{"formula": "La3V2N6", "sg": "I4/mmm", "case": "(101)-oriented surface, 3.8-Å-thick slab", "xc": "DFT-r2SCAN", "density of states N(E) averaged over approximately E_F ± 0.2 eV [states/eV per atom]": 0.537}
{"formula": "ZrNi5B2", "sg": "Immm", "case": "(010) surface, 15.2 Å film", "xc": "DFT-r2SCAN", "density of states N(E) averaged over approximately E_F ± 0.2 eV [states/eV per atom]": 0.465}
{"formula": "CaZrO3", "sg": "Cmcm", "case": "(010)-oriented surface, 20.7-Å-thick slab", "xc": "DFT (LDA)", "electron affinity (EA) [eV]": 1.54}
{"formula": "CaFeCoC2", "sg": "I-4m2", "case": "(100)-oriented surface, 5.1-Å-thick slab", "xc": "DFT-PBEsol", "work function φ [eV]": 4.23}
{"formula": "ordered InP0.8As0.2", "sg": "R-3m", "case": "(11-20)-oriented surface, 3.9-Å-thick slab", "xc": "HISS", "VBM depth below vacuum [eV]": 4.98}
{"formula": "Ti2ZnAl3", "sg": "P63/mmc", "xc": "DFT-PBEsol", "c33 [GPa]": 240.0, "c44 [GPa]": 83.10, "isotropic Poisson ratio (VRH)": 0.197, "longitudinal wave velocity of the polycrystalline aggregate [km s⁻¹]": 7.413, "aggregate shear-wave velocity V_S [km s⁻¹]": 4.556, "Debye temperature (elastic) [K]": 603.1}
{"formula": "PtNi2Cu3", "sg": "P3m1", "case": "(11-20)-oriented surface, 5.2-Å-thick slab", "xc": "HISS", "density of states N(E) averaged over approximately E_F ± 0.2 eV [states/eV per atom]": 0.201, "spin polarization near E_F [%]": -10.79, "largest local magnetic moment (spin contribution) [μB]": 1.003}
{"formula": "Rb2ScInCl6", "sg": "R-3", "case": "neutral Rb vacancy (VRb), pure-element reservoirs, 30-atom supercell", "xc": "r2SCAN+D3(BJ)-ATM", "ΔE_f [eV]": 4.28}
{"formula": "Cs2ScCoBr6", "sg": "P-3m1", "xc": "DFT-PBEsol", "m_e* [m_e]": 0.84}
{"formula": "Zr2CoPt", "sg": "Pmc21", "xc": "MACE-MPA-0 (machine-learned potential)", "atomic volume [Å³/atom]": 18.0}
{"formula": "Na4MgSi2Se6", "sg": "C2", "xc": "TASK", "calculated largest energy gap near the Fermi level [eV]": 4.195, "calculated energy gap between occupied and unoccupied states [eV]": 4.195, "expt.": "band gap = 2.85 eV (UV-vis-NIR diffuse reflectance)"}
{"formula": "Sr2Ag4TeS3", "sg": "Amm2", "xc": "DFT (LDA)", "calculated energy gap [eV]": 0.29}
{"formula": "LaTaO4", "sg": "Cmc21", "case": "Te substituting for Ta, 1 in 4", "xc": "optB88-vdW", "remark": "doubtful: it includes the strain energy of another functional's geometry", "substitution energy [eV]": 7.96}
{"formula": "TaMo3S6Te2", "sg": "Cm", "xc": "r2SCAN+D3(BJ)", "density of states N(E) averaged over approximately E_F ± 0.4 eV [states/eV per atom]": 0.272}
{"formula": "WNiAl", "sg": "Cmmm", "case": "(010)-oriented surface, 14.7-Å-thick slab", "xc": "DFT-r2SCAN", "surface energy σ [J m-2]": 3.35}
{"formula": "CuSiF6", "sg": "P-1", "xc": "DFT-HSE06", "cell parameter a [Å]": 4.880, "unit cell dimension b [Å]": 5.056, "c lattice constant [Å]": 5.067}